DFT results

With DFT (LDA), we obtain for K2SbNbO6 (space group Pmm2) (biaxially strained by -1% in the (100) plane) an electron effective mass of 0.23 m₀. With vdW-DF-C09, we obtain for ordered Sn0.25Ge0.5Si0.25O2 (space group Imm2) (at 4 gigapascals) an electron effective mass of 0.26 m₀. Calculations on NaLaZr2O6 (space group P4/mmm) (cell parameters taken from NaLaTi2O6) with DFT (PBE) yield an electron effective mass of 0.50 m₀. Calculations on lithium aluminum selenide (LiAlSe2) (space group R-3m) with optB88-vdW yield an electron effective mass of 0.41 m₀. Calculations on yttrium orthoaluminate (YAlO3) (space group R32) with optB88-vdW yield an electron effective mass of 0.48 m₀. With DFT (PBE), we obtain for Ge2ScSbTe5 (space group Cm) (remark: doubtful: the gap is so narrow that the bands may be inverted) an electron effective mass of 0.12 m₀. With DFT (LDA), we obtain for wurtzite gallium nitride an electron effective mass of 0.18 m₀. Experimentally, it has an electron mass of 0.22 m_e (300 K, experimental literature value). Calculations on sodium hexafluoroarsenate (NaAsF6) (space group Fm-3m) with AM05 yield an electron effective mass of 1.01 m₀. With DFT (LDA), we obtain for h-BN (space group P63/mmc) (+1% uniaxial strain along [1-100]) an electron effective mass of 0.50 m₀. With GFN1-xTB (tight binding), we obtain for 8H-SiC (space group P63mc) (+1.5% biaxial strain in the (10-10) plane) an electron effective mass of 0.55 m₀. Experiment gives unstrained SiC (α, P63mc) an electron mass of 0.6 m_e (averaged effective mass). Calculations on ordered Ge0.5Si2.5N4 (space group Pm) (biaxially strained by +0.75% in the (001) plane) with DFT (PBE) yield an electron effective mass of 0.46 m₀. Calculations on a two-dimensional (2D) nanosheet of ordered W0.5Mo0.5S1.25Se0.75 (uniaxially strained in-plane by +3.6%, normal to a shortest lattice vector, remaining dimensions unchanged) with DFT (PBEsol) yield an electron effective mass of 0.37 m₀.